- Au<sub>2</sub>KRbSSe (space group Amm2), (001) biaxial strain, ε = -0.5%: r2SCAN minimum optical phonon frequency ω<sub>min</sub> at the Γ point (imaginary modes negative) 29.33 1/cm, mean electronic dielectric constant ε<sub>∞</sub> 4.373, long-wavelength refractive index n<sub>∞</sub> averaged over polarisation directions 2.091
- Co<sub>2</sub>MoRu<sub>3</sub> (space group P-6m2): r2SCAN minimum optical phonon frequency ω<sub>min</sub> at the Γ point (imaginary modes negative) 71.63 1/cm
- Pd2Al (space group C2/m): PBEsol minimum optical phonon frequency ω<sub>min</sub> at the Γ point (imaginary modes negative) 84.60 1/cm
- strontium diiodide (space group P-62m), with the lattice vectors of BaI<sub>2</sub>: PBEsol minimum optical phonon frequency ω<sub>min</sub> at the Γ point (imaginary modes negative) -25.99 1/cm, mean electronic dielectric constant ε<sub>∞</sub> 4.511, long-wavelength refractive index n<sub>∞</sub> averaged over polarisation directions 2.124, refractive index difference n<sub>e</sub> − n<sub>o</sub> -0.025 [lab value: SrI2 (Pbca): refractive index = 2.05 (at 435 nm, Eu-doped)]
- OTi<sub>6</sub> (space group P-31m), uniaxial [0001] strain of +2.4%: PET-OMat-S (machine-learned potential) minimum optical phonon frequency ω<sub>min</sub> at the Γ point (imaginary modes negative) 145.2 1/cm
- Na3TeF (space group Pm-3m), -2.4% biaxial strain in the (001) plane, other dimensions held: WC minimum optical phonon frequency ω<sub>min</sub> at the Γ point (imaginary modes negative) 117.4 1/cm
- FePd<sub>7</sub> (space group Fm-3m): EAM (force field) minimum optical phonon frequency ω<sub>min</sub> at the Γ point (imaginary modes negative) 77.39 1/cm
- NaBiTi2O6 (space group Imm2): r2SCAN+D3(BJ)-ATM minimum optical phonon frequency ω<sub>min</sub> at the Γ point (imaginary modes negative) -69.09 1/cm, mean electronic dielectric constant ε<sub>∞</sub> 6.434, long-wavelength refractive index n<sub>∞</sub> averaged over polarisation directions 2.537 [lab value: Na0.5Bi0.5TiO3 (alloy, R3c): refractive index = 2.346 (film, at 2066 nm, ellipsometry)]
- stannite copper cadmium tin sulphide, at 1.5 GPa: HSE06 minimum optical phonon frequency ω<sub>min</sub> at the Γ point (imaginary modes negative) 60.70 1/cm
- AlB<sub>3</sub>N<sub>4</sub> (space group P-43m), at 8 GPa: PBEsol minimum optical phonon frequency ω<sub>min</sub> at the Γ point (imaginary modes negative) 454.8 1/cm, Tr(κ<sub>L</sub>)/3 at 300 K 169.2 W/(m·K), orientation-averaged phonon thermal conductivity at 300 K for isotopically pure material 179.2 W/(m·K)
- Au<sub>2</sub>In<sub>2</sub>S<sub>3</sub>Se (space group C2): r2SCAN minimum optical phonon frequency ω<sub>min</sub> at the Γ point (imaginary modes negative) 47.96 1/cm
- KP<sub>3</sub>Zn<sub>4</sub> (space group R-3m): PET-OMat-S (machine-learned potential) minimum optical phonon frequency ω<sub>min</sub> at the Γ point (imaginary modes negative) 44.94 1/cm